1. rhombohedral MoLi$_{3}$O$_{3}$F$_{3}$ (space group R3, #146): HSE06 volume 10.3 Å³/atom
2. rhombohedral AlB$_{4}$N$_{5}$ (space group R3m, #160), P = 15 GPa: PET-OMAD-S (machine-learned potential) volume 6.5 Å³/atom
3. rhombohedral CdMgSTe (space group R3m, #160): PET-MAD-S 1.6 (machine-learned potential) volume 28.7 Å³/atom
4. orthorhombic TeO$_{2}$ (space group Ima2, #46): N12 volume 16.8 Å³/atom; vs measured: TeO2 (P41212): volume 14.70 Å³/atom (diffraction)
5. monoclinic AgYSe$_{2}$ (space group P2/m, #10): r²SCAN volume 26.3 Å³/atom
6. orthorhombic GaSc$_{2}$P (space group Cmcm, #63), ε$_{biax}$ = -0.5% in the (001) plane: HSE06 volume 19.3 Å³/atom
7. tetragonal AlAuNb (space group I4mm, #107): r²SCAN volume 16.6 Å³/atom
8. rhombohedral Pd (space group R$\bar{3}$m, #166): SG4 volume 14.6 Å³/atom; vs measured: Pd (Fm-3m): volume 14.75 Å³/atom (diffraction)
9. Cd3SSeTe (space group P3m1): PET-OMat-S (machine-learned potential) volume 24.4 Å³/atom
10. trigonal Ti$_{5}$MoC$_{4}$Si$_{2}$ (space group P3m1, #156): PBEsol volume 11.7 Å³/atom
11. tetragonal AlGa$_{2}$P$_{3}$ (space group I$\bar{4}$m2, #119): PET-OMat-S (machine-learned potential) volume 20.9 Å³/atom
12. tetragonal PbHgCu$_{2}$S$_{4}$ (space group I$\bar{4}$2m, #121), ε$_{biax}$ = +2% in the (001) plane: PET-OMat-S (machine-learned potential) volume 23.0 Å³/atom
13. tetragonal Zn$_{2}$HgCdS$_{4}$ (space group I$\bar{4}$2m, #121): r²SCAN volume 22.4 Å³/atom
14. orthorhombic AuCo$_{2}$Fe$_{2}$Ti (space group Imm2, #44): MACE-MPA-0 (machine-learned potential) volume 13.1 Å³/atom
15. Ca3Ga3Ge2SbO14 (space group P321): MACE-MPA-0 (machine-learned potential) volume 13.2 Å³/atom
16. Sn5SSeTe3 (space group Cm): PBEsol volume 28.4 Å³/atom
17. hexagonal NbZr$_{3}$C$_{2}$N$_{2}$ (space group P$\bar{6}$m2, #187): r2SCAN-L volume 12.1 Å³/atom
18. Zr2Fe (space group I4/mcm): vdW-DF3-opt2 volume 18.2 Å³/atom; vs measured: volume 19.01 Å³/atom (diffraction)
19. tetragonal VTa$_{2}$C$_{3}$ (space group P4/mmm, #123): r²SCAN volume 10.5 Å³/atom
20. orthorhombic AuKS (space group Cmcm, #63): PET-OMAD-S (machine-learned potential) volume 26.9 Å³/atom; vs measured: volume 26.89 Å³/atom (diffraction)
21. ZrHf3N4 (space group I4/mmm): r2SCAN+SOC volume 11.7 Å³/atom
22. orthorhombic AlAg$_{2}$Ca$_{2}$ (space group Immm, #71): r²SCAN volume 23.9 Å³/atom
23. Sn2GeSi5 (space group Pmm2): mBEEF volume 23.6 Å³/atom
24. tetragonal AgNa$_{2}$AsTe$_{4}$ (space group I$\bar{4}$, #82): BEEF-vdW volume 33.7 Å³/atom
25. monoclinic HfLi$_{2}$Sr$_{2}$Se$_{5}$ (space group C2/m, #12), ε$_{biax}$ = -1% in the (001) plane: PBEsol volume 23.4 Å³/atom
26. B2 AlCo: r²SCAN volume 11.3 Å³/atom
27. cubic ZrZn$_{6}$O$_{8}$ (space group Fm$\bar{3}$m, #225): PBEsol+U+D3(BJ)-ATM volume 10.5 Å³/atom
28. CaPd2P4 (space group I4/mmm): BEEF-vdW volume 19.6 Å³/atom
29. double perovskite NbAlSr$_{2}$O$_{6}$: MS2 volume 11.9 Å³/atom
30. cubic SiTe$_{2}$ (space group Fd$\bar{3}$m, #227): HSE06 volume 26.9 Å³/atom
31. cubic AlYLaMg (space group F$\bar{4}$3m, #216): HSE06 volume 26.9 Å³/atom
32. rhombohedral Cu$_{3}$K$_{2}$CsAs$_{2}$ (space group R$\bar{3}$m, #166), P = 8 GPa: PBEsol+D3 volume 20.1 Å³/atom